| crystal | space group | system | theory | remark | result | experiment |
|---|---|---|---|---|---|---|
| ordered PbSe0.75S0.25 | Pm-3m | - | optB88-vdW | - | calculated smallest direct gap 0.507 eV | - |
| L10 PtZn | - | biaxially strained by -1.2% in the (001) plane | PBE | - | calculated band gap 0.00 eV | - |
| HfPtS4 | P2/m | +1% biaxial strain in the (100) plane | PBE+D3(BJ) | - | longest distance from S to its first shell of neighbours 2.549 Å; strain normal to the (100) plane -0.892 % | - |
| CrFeAs2 | P-3m1 | biaxially strained by +1.5% in the (0001) plane | MACE-MPA-0 (machine-learned potential) | doubtful: it relaxed to a cell whose proportions differ from the given one's by over 8% | energy relative to the unstrained cell 1.022 meV/atom; mean in-plane stress, positive in tension 0.683 GPa | - |
| Al4PAs2Sb | Pmm2 | +0.8% uniaxial strain along [100] | HSE06@PBE | - | calculated smallest direct gap 1.425 eV | - |
| Sr2YTaO6 | Amm2 | - | PBEsol | - | volume 14.9 Å³/atom | Sr2YTaO6 (P21/c): volume = 14.04 Å³/atom (293 K, diffraction) |
| KTiS2 | R-3m | - | LDA (VWN) | - | net magnetic moment 0.08 μB/atom | - |
| Bi2CoFeO6 | R3 | - | PBEsol | - | largest spin moment on one atom 3.643 μB | - |
| HfZr4V2N7 | Cm | biaxially strained by -1% in the (001) plane | PET-MAD-S 1.6 (machine-learned potential) | - | volume 11.0 Å³/atom | - |
| Ta2O5 | Cmmm | +1.6% (001) biaxial strain, out-of-plane dimension fixed | LDA | - | hole mass (harmonic mean over directions) 2.171 m_e; energy relative to the unstrained cell 12.44 meV/atom; mean in-plane stress, positive in tension 9.198 GPa | - |
| InSbSe3 | R3m | - | LDA | - | calculated smallest direct gap 0.533 eV | InSbSe3 (Pnma): band gap = 0.92 eV (optical measurement) |
| ordered Hf0.25Ti0.75O2 | C2/m | uniaxial strain ε = -1.5% along [001] | optB86b-vdW | - | calculated band gap 1.89 eV | - |
| In4TeSe2S | P3m1 | - | PBE+D3(BJ) | - | shear modulus (Hill average) 14.58 GPa; Young's modulus (Hill average) 37.02 GPa; elastic constant C11 60.71 GPa; elastic constant C12 20.38 GPa; elastic constant C13 13.71 GPa | - |
| NbTi2VO8 | Cm | - | r2SCAN+rVV10 | - | largest spin moment on one atom 1.725 μB | - |
| ordered ZrSe0.5Te1.5 | P3m1 | same cell size and shape as Mo2SeTe3 | LDA | - | density of states within about 0.2 eV of the Fermi level 0.906 states/eV per atom | - |
| ordered WS1.25Se0.75 | Cm | 25% unlike-species pairs, Cm ordering | GFN1-xTB (tight binding) | - | energy relative to the Cm order with 50% unlike pairs 12.36 meV/atom | - |